Calculations on Sc3Au2Cu (No. 123) with DFT (r2SCAN) yield a cell volume per atom of 18.6 A^3/atom.
With DFT (r2SCAN), we obtain for Ta4IrRuAl6 (No. 164) a cell volume per atom of 15.3 A^3/atom.
Calculations on Li2BaAsP (No. 42) with DFT (PBEsol) yield a cell volume per atom of 20.6 A^3/atom.
Calculations on MgSnO2 (No. 25) with r2SCAN+rVV10 yield a cell volume per atom of 16.7 A^3/atom.
With MACE-MPA-0 (machine-learned potential), we obtain for Mo2Pd10CuAg3 (No. 38) a cell volume per atom of 15.6 A^3/atom.
With DFT (r2SCAN), we obtain for BaSnGe (No. 13) a cell volume per atom of 32.0 A^3/atom.
Calculations on Ni2AgCuIn2 (No. 156) with DFT (r2SCAN) yield a cell volume per atom of 15.1 A^3/atom.
Calculations on Ca2CdAg (P4/mmm) with hybrid DFT (HSE06) yield a cell volume per atom of 27.5 A^3/atom.
Calculations on Ta2RuRhGaAl (Amm2) with DFT (PBEsol) (remark: doubtful: it relaxed to a cell whose proportions differ from the given one's by over 8%) yield a cell volume per atom of 14.9 A^3/atom.
With DFT (r2SCAN), we obtain for K2Ag2TiS4 (P1) a cell volume per atom of 25.3 A^3/atom.
Calculations on RbSc2F7 (Cmmm) with SevenNet-l3i5 (machine-learned potential) yield a cell volume per atom of 14.9 A^3/atom.
With SCAN+rVV10, we obtain for VB (No. 62) (remark: doubtful: the cell isn't fully relaxed) a cell volume per atom of 9.0 A^3/atom. Experimentally, VB (Cmcm) has a volume of 9.43 Å³/atom (diffraction).
Calculations on AsP3 (No. 6) with rVV10 yield a cell volume per atom of 20.9 A^3/atom.
Calculations on MgCdTaPd9 (No. 139) with MACE-MPA-0 (machine-learned potential) yield a cell volume per atom of 16.0 A^3/atom.
Calculations on Rb2InBiI6 (No. 146) with DFT (LDA) yield a cell volume per atom of 44.4 A^3/atom.
Calculations on BaN6 (No. 11) with DFT (PBEsol) yield a cell volume per atom of 15.8 A^3/atom.
Calculations on BeCu2Cl4 (No. 121) with M06-SX yield a cell volume per atom of 20.0 A^3/atom.
With rev-vdW-DF2, we obtain for Te2O3Cl2 (No. 2) a cell volume per atom of 19.7 A^3/atom.
With PET-OMAD-S+D3(BJ) (machine-learned potential), we obtain for TiSn4S8Se2 (No. 12) a cell volume per atom of 20.9 A^3/atom.
With MACE-MPA-0+D3(BJ) (machine-learned potential), we obtain for Ba2HoNbO6 (Fm-3m) a cell volume per atom of 15.3 A^3/atom.
With hybrid DFT (HSE06), we obtain for Li3Ba2TaN4 (C2/c) a cell volume per atom of 15.3 A^3/atom.
Calculations on Tl2Pd3Se4 (Fmmm) with DFT (PBEsol) yield a cell volume per atom of 23.0 A^3/atom.
With DFT (r2SCAN), we obtain for CoCu3Al (No. 107) a cell volume per atom of 12.0 A^3/atom.
Calculations on Mo2WAl (No. 123) with DFT (r2SCAN) yield a cell volume per atom of 15.5 A^3/atom.
Calculations on Ca4Ag3Bi (No. 166) with hybrid DFT (HSE06) yield a cell volume per atom of 27.5 A^3/atom.
Calculations on Ca3LaGe2 (No. 26) with DFT (PBEsol) yield a cell volume per atom of 27.5 A^3/atom.
With MEAM (force field), we obtain for FeCo (Pmma) a cell volume per atom of 11.6 A^3/atom. Experiment gives FeCo (Pm-3m) a volume of 11.66 Å³/atom (diffraction).
Calculations on hexagonal-diamond Ge (P63/mmc) with DFT (r2SCAN) yield a cell volume per atom of 22.8 A^3/atom. When Ge (Fd-3m) is measured, the volume is 22.63 Å³/atom (298 K, diffraction).
With DFT (r2SCAN), we obtain for ordered In0.75Ga0.25As (No. 38) a cell volume per atom of 28.5 A^3/atom.
With DFT (r2SCAN), we obtain for Sc2SnO2 (No. 139) a cell volume per atom of 17.1 A^3/atom.
With SevenNet-l3i5 (machine-learned potential), we obtain for Ag2AuVSe4 (No. 111) a cell volume per atom of 30.9 A^3/atom.
Calculations on LiO (No. 136) with DFT (r2SCAN) yield a cell volume per atom of 9.5 A^3/atom. When LiO (P63/mmc) is measured, the volume is 8.37 Å³/atom (diffraction).